Simulation summary

| compound | symmetry | case | measured | theory | remark | result |
|---|---|---|---|---|---|---|
| hexagonal LaBr3(0001) surface | - | 20.0 Å thick layer | bulk LaBr3 (P63/m): optical gap = 5.4 eV (10 K, synchrotron luminescence excitation spectra) | HSE06 hybrid DFT | - | computed smallest direct gap 4.640 eV |
| Ag5Zr | #123 | magnesium atom occupying a silver lattice site (site 3 of 3), 1/20 substitution | - | DFT (PBEsol) | - | density of states within about 0.4 eV of the Fermi energy 0.490 states/eV per atom |
| Ni9Nb5Ti | #8 | - | - | PET-OMat-S (machine-learned potential) | - | VRH shear modulus G 46.92 GPa; polycrystalline Young's modulus (Hill) 129.7 GPa; maximum zone-centre vibrational frequency of the computational cell 250.9 cm^-1; ΔH_mix relative to Ti2Ni3 (C2/m) and Nb2Ni3 (C2/m) 2.276 meV per atom; VRH Poisson's ratio 0.382; polycrystalline longitudinal sound velocity 5.380 km s⁻¹ |
| BiSc2SbSe6 | #8 | - | - | HSE06+D3(BJ) | - | computed energy gap 1.4 eV |
| Au4MgSr2Ge3 | #115 | nickel atom occupying a gold lattice site (site 1 of 3), 1/16 substitution | - | DFT (PBEsol) | - | density of states within about 0.4 eV of the Fermi energy 0.424 states/eV per atom |
| ZnHgCd2Te4 | #38 | bismuth atom occupying a tellurium lattice site (next to 2 Cd and 2 Hg), 1/16 substitution | - | HSE06 hybrid DFT | doubtful | computed widest band gap in the vicinity of the Fermi level 0.520 eV |
| LaO | - | thin (110)-oriented layer, around 10 Å in thickness | - | HISS | doubtful: this k-mesh is coarse for a metal | work function φ 2.3 eV |
| Mg2GeO4 | #55 | - | - | r2SCAN meta-GGA | - | average electron effective mass 0.34 m_0 |
| Cu2Ag7(100) surface | #2 | 4.8 Å thick layer | - | DFT (PBEsol) | doubtful: a label or description may not fit the structure that was computed | density of states within about 0.2 eV of the Fermi energy 0.332 states/eV per atom |
| PtSnZrS6 | #8 | - | - | r2SCAN meta-GGA | - | computed smallest direct gap 1.618 eV |
| AgSrBa2(010) surface | #62 | 5.5 Å thick layer | - | HSE06 hybrid DFT | - | work function φ 2.2 eV |
| rhombohedral Ni3C | - | silicon atom occupying a carbon lattice site, 1/8 substitution | - | HSEsol | - | density of states within about 0.4 eV of the Fermi energy 0.326 states/eV per atom |
| Au2Zr(110) surface | #139 | 10.0 Å thick layer | - | DFT-LDA | - | density of states within about 0.2 eV of the Fermi energy 0.514 states/eV per atom |
| La4GeAsS2 | #10 | neutral lanthanum vacancy (next to 1 As, 2 Ge and 3 S), supercell of 32 atoms | - | HSE06 hybrid DFT | - | density of states within about 0.4 eV of the Fermi energy 0.230 states/eV per atom |
| Ni2V4P3(010) surface | #38 | 20.9 Å thick layer | - | r2SCAN meta-GGA | - | density of states within about 0.2 eV of the Fermi energy 0.732 states/eV per atom |
| Ni3Mn2Si | #194 | - | - | DFT-LDA | - | density of states within about 0.4 eV of the Fermi energy 0.768 states/eV per atom; spin polarisation in the vicinity of the Fermi level -29.15 %; maximum local spin moment 3.538 μB |
| Mn3CrV4 | #123 | - | - | r2SCAN meta-GGA | - | formation energy per atom -0.1 eV/atom |
| VW2 | I4/mmm | (001) surface, 13.9 Å film | - | DFT-LDA | - | surface energy γ 4.9 J/m^2 |
| L12 Pt3Ag | Pm-3m | - | a = 3.9 Å (AuCu3 I type (L1_2)) | r2SCAN meta-GGA | - | lattice parameter a 3.968 Å |
| Pt5Fe4 | #139 | - | - | r2SCAN meta-GGA | - | lattice parameter a 8.017 Å; cell parameter along the c axis 3.980 Å; crystallographic density D_x 15.56 g cm⁻³; mean NN distance 2.646 Å; minimum nearest-neighbour distance 2.641 Å |
| Fe3H4O2F8 | #12 | - | - | r2SCAN meta-GGA | not the ground state | density of states within about 0.4 eV of the Fermi energy 0.228 states/eV per atom; spin polarisation in the vicinity of the Fermi level -100 %; maximum local spin moment 4.056 μB |
| Au2In3Sb | P-4m2 | - | - | DFT (PBEsol) | - | C33 99.71 GPa; C44 15.54 GPa; VRH Poisson's ratio 0.396 |
| MoW2Ta | #44 | neutral molybdenum vacancy, supercell of 36 atoms | - | BEEF-vdW | - | density of states within about 0.4 eV of the Fermi energy 0.543 states/eV per atom |
| NbSr2N3(001) surface | #15 | 6.2 Å thick layer | - | sX-LDA | - | VBM depth below vacuum 4.4 eV |
| Si2GeN4(010) surface | #11 | 7.4 Å thick layer | - | rSCAN | - | E_vac − E_CBM 4.8 eV |
| YMnPt6 | P4/mmm | neutral Mn vacancy, 32-atom cell | - | DFT (PBEsol) | - | mean radial displacement of the defect's first coordination shell (positive outward) -0.024 Å; greatest distance moved by any host atom 0.038 Å |
| ScYSi(001) surface | #139 | 7.6 Å thick layer | - | HSE06 hybrid DFT | - | work function φ 2.6 eV |
| ZrS2 | #12 | neutral zirconium vacancy (site 1 of 2), 36-atom supercell, S-rich conditions | - | r2SCAN+D3(BJ) | - | defect formation enthalpy ΔH_f 3.2 eV |
| Pb2MgSe3 | #164 | bismuth atom occupying a selenium lattice site (next to 6 Pb), 1/12 substitution | - | r2SCAN meta-GGA | - | lattice parameter a 4.201 Å; cell parameter along the c axis 10.52 Å; average distance from the dopant site to its 6 nearest neighbors 3.111 Å; ΔV/V (per-atom volumes) 1.265 % |
| Zr2PdZn2 | P4/mbm | neutral Zr-on-Zn antisite, 30-atom cell, from the pure elements | - | HSE06 hybrid DFT | doubtful: it includes the strain energy of another functional's geometry | defect formation enthalpy ΔH_f 1.3 eV |
| Bi3AuCa4 | #123 | mercury atom occupying a gold lattice site, 1/4 substitution | - | optB88-vdW | doubtful: it includes the strain energy of another functional's geometry | substitution energy E_sub 0.5 eV |
| Tl2CaO4 | #63 | barium atom occupying a calcium lattice site, 1/6 substitution | - | r2SCAN meta-GGA | - | substitution energy E_sub 0.9 eV |